Crystal; Symmetry; Case; Functional; Remark; Result; observed
rhombohedral ordered Hg0.8Zn0.2S; R3m, No. 160; -; Stillinger-Weber (force field); -; "shear modulus (Hill average) 26.22 GPa; Young's modulus (Hill average) 70.63 GPa; elastic constant C11 115.4 GPa; elastic constant C12 58.34 GPa; elastic constant C13 55.91 GPa; elastic constant C33 119.9 GPa"; -
Ba2LaNbO6; C2/m; -; PBE+D3(BJ); -; "shear modulus (Hill average) 42.77 GPa; Young's modulus (Hill average) 115.1 GPa; Poisson's ratio (Hill average) 0.345; longitudinal speed of sound in a polycrystal 5.397 km/s; transverse speed of sound in a polycrystal 2.624 km/s"; -
CoPd2NiGe4; Pm; -; MACE-MPA-0 (machine-learned potential); -; "shear modulus (Hill average) 51.43 GPa; Young's modulus (Hill average) 135.7 GPa"; -
tetragonal GaIn2PAs2; I-4m2, No. 119; -; PET-OMat-S+D3(BJ) (machine-learned potential); -; "shear modulus (Hill average) 28.54 GPa; Young's modulus (Hill average) 74.11 GPa; elastic constant C11 105.9 GPa; elastic constant C12 27.90 GPa; elastic constant C13 49.16 GPa; elastic constant C33 87.53 GPa"; -
monoclinic Ta2N2PCl; Pc, No. 7; -; PET-MAD-S 1.6 (machine-learned potential); -; "shear modulus (Hill average) 61.94 GPa; Young's modulus (Hill average) 163.4 GPa"; -
B1 BiY; -; -; MACE-MPA-0 (machine-learned potential); -; "shear modulus (Hill average) 30.46 GPa; Young's modulus (Hill average) 76.38 GPa; elastic constant C11 121.0 GPa; elastic constant C12 17.03 GPa; elastic constant C44 20.98 GPa; Poisson's ratio (Hill average) 0.254"; -
cubic ordered HgSe0.25S0.75; P-43m, No. 215; -; Stillinger-Weber (force field); -; "shear modulus (Hill average) 22.68 GPa; Young's modulus (Hill average) 60.81 GPa; elastic constant C11 86.38 GPa; elastic constant C12 52.39 GPa; elastic constant C44 27.50 GPa; Poisson's ratio (Hill average) 0.341"; -
tetragonal InAuK2I6; P4/mmm, No. 123; -; PET-OMat-S (machine-learned potential); -; "shear modulus (Hill average) 6.40 GPa; Young's modulus (Hill average) 17.33 GPa; elastic constant C11 37.82 GPa; elastic constant C12 11.98 GPa; elastic constant C13 12.82 GPa; elastic constant C33 29.68 GPa"; -
rhombohedral ZnCdAsI; R3m, No. 160; -; PBEsol+D3; -; "shear modulus (Hill average) 12.43 GPa; Young's modulus (Hill average) 33.46 GPa; elastic constant C11 78.14 GPa; elastic constant C12 54.50 GPa; elastic constant C13 10.84 GPa; elastic constant C33 47.46 GPa"; -
W3MoO12; P4/mmm; -; PET-OMat-S (machine-learned potential); -; "shear modulus (Hill average) 122.4 GPa; Young's modulus (Hill average) 308.2 GPa; elastic constant C11 570.6 GPa; elastic constant C12 35.09 GPa; elastic constant C13 33.14 GPa; elastic constant C33 570.9 GPa"; -
C; Fd-3m; -; PBEsol; -; "shear modulus (Hill average) 528.6 GPa; Young's modulus (Hill average) 1139 GPa; elastic constant C11 1069 GPa; elastic constant C12 139.0 GPa; elastic constant C44 575.8 GPa"; shear modulus = 535.7 GPa (diamond), Young's modulus = 1200 GPa (diamond, natural diamond), C11 = 1076 GPa (diamond, single crystal, 298 K, adiabatic), C12 = 125 GPa (cubic, single crystal), C44 = 550 GPa (diamond, single crystal, 298 K)
SrCaVO4; I4mm; -; SevenNet-0 (machine-learned potential); -; "shear modulus (Hill average) 41.11 GPa; Young's modulus (Hill average) 112.0 GPa; elastic constant C11 165.8 GPa; elastic constant C12 129.2 GPa; elastic constant C13 106.7 GPa; elastic constant C33 198.1 GPa"; -
tetragonal SnZrBa2O6; P4/mmm, No. 123; -; MACE-MPA-0 (machine-learned potential); -; "shear modulus (Hill average) 82.98 GPa; Young's modulus (Hill average) 207.5 GPa; elastic constant C11 250.3 GPa; elastic constant C12 91.19 GPa; elastic constant C13 77.97 GPa; elastic constant C33 251.9 GPa"; -
wurtzite GaAs; P63mc, No. 186; -; PBE+D3; -; "shear modulus (Hill average) 40.06 GPa; Young's modulus (Hill average) 100.1 GPa; energy relative to the zinc blende structure 11.26 meV/atom"; "GaAs (phase not stated): shear modulus = 46.6 GPa (isotropic average); GaAs (zincblende, F-43m): Young's modulus = 120 GPa"
cubic NbLi3S4; P-43m, No. 215; -; MACE-MPA-0 (machine-learned potential); -; "shear modulus (Hill average) 8.91 GPa; Young's modulus (Hill average) 22.36 GPa; elastic constant C11 39.43 GPa; elastic constant C12 3.08 GPa; elastic constant C44 5.28 GPa; Poisson's ratio (Hill average) 0.255"; -
tetragonal GaNiV2N; P4/mmm, No. 123; -; PET-OMat-S (machine-learned potential); -; "shear modulus (Hill average) 65.99 GPa; Young's modulus (Hill average) 177.3 GPa; elastic constant C11 384.3 GPa; elastic constant C12 107.1 GPa; elastic constant C13 118.3 GPa; elastic constant C33 266.5 GPa"; -
monoclinic ordered Ta1.6Nb0.4B; C2/m, No. 12; -; SevenNet-0 (machine-learned potential); -; "shear modulus (Hill average) 32.08 GPa; Young's modulus (Hill average) 90.51 GPa"; -
hexagonal CdCaAsBr; P-6m2, No. 187; on the lattice of CaCdAsCl; PBEsol; -; "shear modulus (Hill average) 7.54 GPa; Young's modulus (Hill average) 21.58 GPa; elastic constant C11 77.29 GPa; elastic constant C12 76.11 GPa; elastic constant C13 13.97 GPa; elastic constant C33 109.2 GPa"; -
trigonal AlSc5N6; P-3m1, No. 164; -; MACE-MPA-0 (machine-learned potential); -; "shear modulus (Hill average) 152.7 GPa; Young's modulus (Hill average) 367.3 GPa; elastic constant C11 422.9 GPa; elastic constant C12 112.5 GPa; elastic constant C13 83.12 GPa; elastic constant C33 452.3 GPa"; -
tetragonal BiOCl; -; -; LDA; -; "shear modulus (Hill average) 35.14 GPa; Young's modulus (Hill average) 91.07 GPa; elastic constant C11 146.5 GPa; elastic constant C12 78.15 GPa; elastic constant C13 47.69 GPa"; -
In2SeS; P-6m2; -; SevenNet-l3i5+D3(BJ) (machine-learned potential); -; "shear modulus (Hill average) 12.75 GPa; Young's modulus (Hill average) 33.99 GPa; elastic constant C11 68.39 GPa; elastic constant C12 35.39 GPa; elastic constant C13 16.31 GPa; elastic constant C33 46.31 GPa"; -
rhombohedral ordered Cd0.25Zn0.75S0.75Se0.25; R3m, No. 160; -; SevenNet-0 (machine-learned potential); -; "shear modulus (Hill average) 23.30 GPa; Young's modulus (Hill average) 62.18 GPa; elastic constant C11 100.4 GPa; elastic constant C12 48.16 GPa; elastic constant C13 40.51 GPa; elastic constant C33 103.5 GPa"; -
rhombohedral BiKO2; R-3m, No. 166; -; MACE-MPA-0 (machine-learned potential); -; "shear modulus (Hill average) 34.23 GPa; Young's modulus (Hill average) 87.73 GPa; elastic constant C11 128.0 GPa; elastic constant C12 45.39 GPa; elastic constant C13 38.00 GPa; elastic constant C33 106.8 GPa"; -
orthorhombic ZrO2; Pbca, No. 61; -; PBEsol; -; "shear modulus (Hill average) 66.95 GPa; Young's modulus (Hill average) 178.5 GPa; Poisson's ratio (Hill average) 0.333; longitudinal speed of sound in a polycrystal 7.189 km/s; transverse speed of sound in a polycrystal 3.598 km/s"; "ZrO2 (monoclinic, P21/c): shear modulus = 96.3 GPa (polycrystal, 298 K); ZrO2 (phase not stated): Young's modulus = 200 GPa (structural ceramic), Poisson's ratio = 0.3 (ceramic), longitudinal speed of sound = 7020 m/s (ceramic, sample density 5.70 g/cm3), transverse speed of sound = 3660 m/s (ceramic, sample density 5.70 g/cm3)"
Al3NPAs; P3m1; -; MACE-MPA-0 (machine-learned potential); -; "shear modulus (Hill average) 33.65 GPa; Young's modulus (Hill average) 90.39 GPa; elastic constant C11 127.5 GPa; elastic constant C12 68.96 GPa; elastic constant C13 69.19 GPa; elastic constant C33 219.9 GPa"; -
orthorhombic NiPt2Co; Cmmm, No. 65; -; EAM (force field); not the ground state; "shear modulus (Hill average) 61.04 GPa; Young's modulus (Hill average) 167.9 GPa; highest zone-centre vibration of the computed cell 246.5 cm⁻¹"; -
zinc-blende GaSb; F-43m, No. 216; -; LDA; -; "shear modulus (Hill average) 34.59 GPa; Young's modulus (Hill average) 86.05 GPa; elastic constant C11 88.81 GPa; elastic constant C12 39.64 GPa; elastic constant C44 43.47 GPa; Poisson's ratio (Hill average) 0.244"; shear modulus = 34 GPa (polycrystal, 298 K), Young's modulus = 76 GPa (cubic, 298 K), C11 = 88.5 GPa (ZnS type, single crystal, adiabatic), C12 = 40.33 GPa (single crystal, 293 K, ultrasonic), C44 = 43.2 GPa (cubic), Poisson's ratio = 0.3 (sphalerite)
trigonal NbSi4C5; P3m1, No. 156; -; PET-OMat-S (machine-learned potential); -; "shear modulus (Hill average) 106.8 GPa; Young's modulus (Hill average) 271.6 GPa; elastic constant C11 401.1 GPa; elastic constant C12 90.33 GPa; elastic constant C13 87.19 GPa; elastic constant C33 447.9 GPa"; -
monoclinic Al5Ni; C2/m, No. 12; -; EAM (force field); -; "shear modulus (Hill average) 42.44 GPa; Young's modulus (Hill average) 111.5 GPa; Poisson's ratio (Hill average) 0.313; longitudinal speed of sound in a polycrystal 6.554 km/s; transverse speed of sound in a polycrystal 3.418 km/s; elastic Debye temperature 464.2 K"; -
B2 ZnAu; Pm-3m, No. 221; -; PET-OMAD-S (machine-learned potential); -; "shear modulus (Hill average) 20.46 GPa; Young's modulus (Hill average) 58.31 GPa; elastic constant C11 135.3 GPa; elastic constant C12 127.6 GPa; elastic constant C44 51.18 GPa; Poisson's ratio (Hill average) 0.425"; C11 = 147.4 GPa (single crystal, experiment), C12 = 126.3 GPa (single crystal, ultrasonic pulse echo), C44 = 54.52 GPa (single crystal, ultrasonic pulse echo)
semi-Heusler CuMnSb; -; -; CHGNet 0.3.0 (machine-learned potential); not the ground state; "shear modulus (Hill average) 11.05 GPa; Young's modulus (Hill average) 31.91 GPa; elastic constant C11 109.0 GPa; elastic constant C12 87.53 GPa; elastic constant C44 11.27 GPa; Poisson's ratio (Hill average) 0.444"; -
γ-CuI; F-43m; -; PET-OMat-S (machine-learned potential); -; "shear modulus (Hill average) 11.96 GPa; Young's modulus (Hill average) 32.67 GPa; elastic constant C11 48.80 GPa; elastic constant C12 36.47 GPa; elastic constant C44 18.60 GPa; Poisson's ratio (Hill average) 0.366"; C11 = 45.1 GPa (sphalerite), C12 = 30.7 GPa (sphalerite), C44 = 18.2 GPa (sphalerite)